Crystal	Space group	Theory	Remark	Formation energy [eV/atom]	experiment
WSi	Pm-3m, cubic	MS2	-	0.25	-
monoclinic yttrium orthoniobate	-	DFT (LDA)	-	-3.57	-
L12 AuCu3	Pm-3m	DFT (PBEsol)	-	-0.05	formation enthalpy -29 kJ/mol (320 K)
MoVTaC2	R3m, rhombohedral	DFT (PBEsol)	-	-0.44	-
NbSiC	P4/nmm, tetragonal	DFT (r2SCAN)	-	-0.11	-
ZnHgSTe	R3m, rhombohedral	DFT (r2SCAN)	-	-0.43	-
ZnCS3	R-3c, rhombohedral	DFT (PBE)	doubtful: it includes the strain energy of another functional's geometry	0.03	-
B2 InPd	-	DFT (PBE)	-	-0.48	formation enthalpy -122.8 kJ/mol (powder, 320 K, liquid-tin solution calorimetry)
211 MAX phase vanadium aluminium carbide	-	PET-OMAD-S (machine-learned potential)	-	-0.58	formation enthalpy -188.3 kJ/mol (298 K, from measured equilibrium temperature)
Ca3GeP	Pm-3m, cubic	PET-OMat-S (machine-learned potential)	-	-0.60	-
Hf2ZrCN2	P3m1	WC	doubtful: it includes the strain energy of another functional's geometry	-1.63	-
Hf2TiC3	Immm	DFT (r2SCAN)	doubtful: it includes the strain energy of another functional's geometry	-1.08	-